{"formula": "In₄O₃", "sg": "No. 11", "xc": "DFT (LDA)", "D(E) averaged from about 0.4 eV below to about 0.4 eV above EF [states/eV per atom]": 0.078}
{"formula": "Sn₂SSe", "sg": "No. 123", "case": "ε_[100] = +0.8%, uniaxial", "xc": "SevenNet-0 (machine-learned potential)", "softest optical mode frequency at q = 0 (negative if unstable) [1/cm]": -122.2}
{"formula": "body-centered cubic ruthenium", "xc": "DFT (PBE)", "D(E) averaged from about 0.2 eV below to about 0.2 eV above EF [states/eV per atom]": 1.912, "mean Fermi velocity ⟨vF⟩ [10⁵ m/s]": 3.795}
{"formula": "SnPb₂Te₄", "sg": "No. 40", "xc": "AM05", "me* [m₀]": 0.43}
{"formula": "SnS₂ (tin disulfide)", "case": "two-dimensional structure", "xc": "HSE03", "valence band maximum below the vacuum level [eV]": 7.29}
{"formula": "NaCl-type calcium telluride", "case": "under 0.5 GPa pressure", "xc": "r2SCAN+D4", "direction-averaged hole mass mh (harmonic mean) [m₀]": 0.344}
{"formula": "SnGe₂Te₃", "sg": "No. 156", "xc": "SevenNet-l3i5 (machine-learned potential)", "softest optical mode frequency at q = 0 (negative if unstable) [1/cm]": 40.22}
{"formula": "WVSe2Te2", "case": "sheet", "xc": "PW91", "remark": "doubtful", "work function φ [eV]": 4.66}
{"formula": "Ga₅In₂As₇", "sg": "No. 8", "case": "ordering with Cm symmetry, 48% of pairs unlike", "xc": "MS2", "remark": "doubtful: it includes the strain energy of another functional's geometry", "formation energy per atom [eV/atom]": -0.29}
{"formula": "Ge₂Si₃C₅", "sg": "No. 160", "xc": "TPSS", "remark": "doubtful: it includes the strain energy of another functional's geometry", "formation energy per atom [eV/atom]": -0.05}
{"formula": "HfMo5CN5", "sg": "P3m1", "case": "-2.25% biaxial strain in the (0001) plane, other dimensions held", "xc": "DFT (PBE)", "average nearest-neighbor distance [Å]": 2.161, "shortest bond length from Mo to its first coordination sphere [Å]": 2.149, "distance from molybdenum to the furthest atom in its first coordination sphere [Å]": 2.188}
{"formula": "NiCo₂Fe", "sg": "No. 123", "xc": "EAM (force field)", "single-crystal elastic constant C44 [GPa]": 104.9}
{"formula": "YNbO4", "sg": "P-4m2", "xc": "MACE-MPA-0+D3(BJ) (machine-learned potential)", "V/N [Å3/atom]": 11.5, "expt.": "YNbO4 (C2/c): volume = 12.22 Å³/atom (diffraction)"}
{"formula": "SnSiO₄", "sg": "No. 5", "case": "ε_[010] = -1.5%, uniaxial", "xc": "DFT (PBEsol)", "lattice constant a [Å]": 5.271, "cell length b [Å]": 9.171, "lattice constant c [Å]": 8.960, "density [g/cc]": 3.233, "average nearest-neighbor distance [Å]": 1.700, "shortest bond length from Sn to its first coordination sphere [Å]": 1.916}
{"formula": "IrRu", "sg": "No. 221", "xc": "DFT (PBE)", "density [g/cc]": 16.43, "average nearest-neighbor distance [Å]": 2.680, "lattice constant a [Å]": 3.095, "⟨d⟩ from the Ir site to its 8 NNs [Å]": 2.680}
{"formula": "LuTaO4", "sg": "P-4m2", "case": "at 12 GPa", "xc": "DFT (PBEsol)", "lattice constant a [Å]": 3.479, "density [g/cc]": 11.30, "shortest bond length from O to its first coordination sphere [Å]": 2.010, "relative change in volume ΔV/V0 [%]": -5.167, "expt.": "LuTaO4 (phase not stated) at ambient pressure: density = 9.75 g/cm³"}